Computed values

compound & space group & case & method & result & experiment \\
\hline
HfSnGe2O8 & I-4 & +1.6% uniaxial strain along [001] & PBEsol & lattice parameter a 4.816 angstrom; lattice parameter c 10.76 angstrom; theoretical density 7.594 g cm⁻³; nearest-neighbor distance averaged over all atoms 1.837 angstrom; d_min(Hf–first shell) 2.090 angstrom; maximum distance from Hf to its first-shell neighbors 2.281 angstrom & - \\
ZrCr4Nb3N8 & R3m & pressurized to 10 GPa & LDA & lattice parameter a 3.008 angstrom; lattice parameter c 55.74 angstrom; theoretical density 7.870 g cm⁻³; nearest-neighbor distance averaged over all atoms 2.042 angstrom; ⟨d⟩ from the Cr site to its 6 NNs 2.027 angstrom & - \\
Sr2AsH & P4/mmm & - & PBE & lattice parameter a 5.096 angstrom; lattice parameter c 4.116 angstrom; theoretical density 3.902 g cm⁻³; nearest-neighbor distance averaged over all atoms 2.730 angstrom; d_min(As–first shell) 3.275 angstrom; maximum distance from As to its first-shell neighbors 3.275 angstrom & - \\
RuCo6Ni & Pm & - & PBEsol & lattice parameter a 4.314 angstrom; unit cell dimension b 2.480 angstrom; lattice parameter c 8.208 angstrom; theoretical density 9.857 g cm⁻³; nearest-neighbor distance averaged over all atoms 2.443 angstrom; conventional unit-cell parameter β 99.98 ° & - \\
Pd5NiGe3 & Amm2 & -0.8% isotropic strain within the (001) plane & r2SCAN & lattice parameter a 3.500 angstrom; unit cell dimension b 11.35 angstrom; lattice parameter c 6.555 angstrom; theoretical density 10.31 g cm⁻³; nearest-neighbor distance averaged over all atoms 2.460 angstrom; d_min(Ni–first shell) 2.384 angstrom & - \\
ordered GaP0.2As0.8 & R3m & - & PBE & lattice parameter a 4.030 angstrom; lattice parameter c 49.34 angstrom; theoretical density 4.876 g cm⁻³; nearest-neighbor distance averaged over all atoms 2.454 angstrom; d_min(P–first shell) 2.389 angstrom; maximum distance from P to its first-shell neighbors 2.443 angstrom & - \\
CoAg2Cu5 & P3m1 & - & PBE & lattice parameter a 2.677 angstrom; lattice parameter c 17.38 angstrom; theoretical density 9.116 g cm⁻³; nearest-neighbor distance averaged over all atoms 2.581 angstrom; d_min(Co–first shell) 2.537 angstrom; maximum distance from Co to its first-shell neighbors 2.777 angstrom & - \\
WRuIr2O8 & Cmmm & -2% isotropic strain within the (100) plane & PBE & lattice parameter a 6.575 angstrom; unit cell dimension b 6.508 angstrom; lattice parameter c 6.066 angstrom; theoretical density 10.20 g cm⁻³; nearest-neighbor distance averaged over all atoms 1.950 angstrom; d_min(Ir–first shell) 1.967 angstrom & - \\
Sb2Se2Te & R3m & +2% isotropic strain within the (0001) plane & PBE+D3(BJ) & lattice parameter a 4.189 angstrom; lattice parameter c 27.98 angstrom; theoretical density 6.199 g cm⁻³; nearest-neighbor distance averaged over all atoms 2.927 angstrom; d_min(Te–first shell) 2.982 angstrom; maximum distance from Te to its first-shell neighbors 2.982 angstrom & unstrained Sb2Se2Te (R3m): a = 4.112, c = 29.495 Å (diffraction) \\
CrOCl & - & atomically thin sheet & PBEsol & lattice parameter a 3.160 angstrom; unit cell dimension b 3.833 angstrom; nearest-neighbor distance averaged over all atoms 2.079 angstrom; distance between the outermost atomic planes 5.041 angstrom & - \\
RbVCrO6 & Imma & at 6 GPa & LDA & lattice parameter a 6.703 angstrom; unit cell dimension b 6.779 angstrom; lattice parameter c 9.546 angstrom; theoretical density 4.355 g cm⁻³; nearest-neighbor distance averaged over all atoms 1.904 angstrom; d_min(O–first shell) 1.762 angstrom & - \\
ordered Hf0.25Ti0.75N & C2/m & +3% isotropic strain within the (001) plane & r2SCAN & lattice parameter a 10.40 angstrom; unit cell dimension b 3.147 angstrom; lattice parameter c 5.219 angstrom; theoretical density 7.467 g cm⁻³; nearest-neighbor distance averaged over all atoms 2.123 angstrom; d_min(N–first shell) 2.085 angstrom & - \\
SnSi2Ge3 & P3m1 & under uniaxial strain of -1% in the [0001] direction & LDA & lattice parameter a 4.025 angstrom; lattice parameter c 9.764 angstrom; theoretical density 4.761 g cm⁻³; nearest-neighbor distance averaged over all atoms 2.403 angstrom; d_min(Ge–first shell) 2.352 angstrom; maximum distance from Ge to its first-shell neighbors 2.599 angstrom & - \\
YBiIn2O6 & P-3m1 & - & PBEsol & lattice parameter a 3.671 angstrom; lattice parameter c 12.51 angstrom; theoretical density 7.093 g cm⁻³; nearest-neighbor distance averaged over all atoms 2.158 angstrom & - \\
In2NP & R3m & - & PBE & lattice parameter a 3.880 angstrom; lattice parameter c 38.56 angstrom; theoretical density 5.441 g cm⁻³; nearest-neighbor distance averaged over all atoms 2.315 angstrom; d_min(N–first shell) 2.185 angstrom; maximum distance from N to its first-shell neighbors 2.320 angstrom & - \\
CaTiO2F2 & R3m & - & PBEsol & lattice parameter a 3.572 angstrom; lattice parameter c 18.07 angstrom; theoretical density 3.939 g cm⁻³; nearest-neighbor distance averaged over all atoms 2.066 angstrom & - \\
WMoSTe3 & P3m1 & - & rev-vdW-DF2 & lattice parameter a 3.436 angstrom; lattice parameter c 13.67 angstrom; theoretical density 8.257 g cm⁻³; nearest-neighbor distance averaged over all atoms 2.634 angstrom & - \\
PdNi3Ge2Si2 & Pm & - & PBE & lattice parameter a 5.574 angstrom; unit cell dimension b 3.323 angstrom; lattice parameter c 5.921 angstrom; theoretical density 7.328 g cm⁻³; nearest-neighbor distance averaged over all atoms 2.369 angstrom; conventional unit-cell parameter β 90.08 ° & - \\
Ba2ZrTiO6 & P4/mmm & +1.5% isotropic strain within the (001) plane & PBE & lattice parameter a 5.904 angstrom; lattice parameter c 4.113 angstrom; theoretical density 5.903 g cm⁻³; nearest-neighbor distance averaged over all atoms 2.216 angstrom; d_min(Ba–first shell) 2.931 angstrom; maximum distance from Ba to its first-shell neighbors 2.952 angstrom & - \\
IrPd2NiGe2 & P-4m2 & under uniaxial strain of +1.6% in the [001] direction & PBE & lattice parameter a 3.706 angstrom; lattice parameter c 6.533 angstrom; theoretical density 11.27 g cm⁻³; nearest-neighbor distance averaged over all atoms 2.467 angstrom; d_min(Ge–first shell) 2.461 angstrom; maximum distance from Ge to its first-shell neighbors 2.744 angstrom & - \\
Pt3SSe5 & P3m1 & - & PBE+D3(BJ) & lattice parameter a 3.741 angstrom; lattice parameter c 14.31 angstrom; theoretical density 9.689 g cm⁻³; nearest-neighbor distance averaged over all atoms 2.502 angstrom; d_min(Se–first shell) 2.509 angstrom; maximum distance from Se to its first-shell neighbors 2.520 angstrom & - \\
NbWS4 & P-6m2 & -0.8% isotropic strain within the (0001) plane & rev-vdW-DF2 & lattice parameter a 3.218 angstrom; lattice parameter c 12.26 angstrom; theoretical density 6.118 g cm⁻³; nearest-neighbor distance averaged over all atoms 2.440 angstrom; d_min(W–first shell) 2.425 angstrom; maximum distance from W to its first-shell neighbors 2.425 angstrom & - \\
ordered In0.5Ga0.5Sb & Pmmn & - & PBEsol & lattice parameter a 4.260 angstrom; unit cell dimension b 5.781 angstrom; lattice parameter c 9.713 angstrom; theoretical density 5.942 g cm⁻³; nearest-neighbor distance averaged over all atoms 2.727 angstrom; d_min(In–first shell) 2.933 angstrom & - \\
LiInO2 & R-3m & under uniaxial strain of +0.75% in the [0001] direction & PBEsol & lattice parameter a 3.172 angstrom; lattice parameter c 15.07 angstrom; theoretical density 5.832 g cm⁻³; nearest-neighbor distance averaged over all atoms 2.208 angstrom; d_min(Li–first shell) 2.247 angstrom; maximum distance from Li to its first-shell neighbors 2.247 angstrom & - \\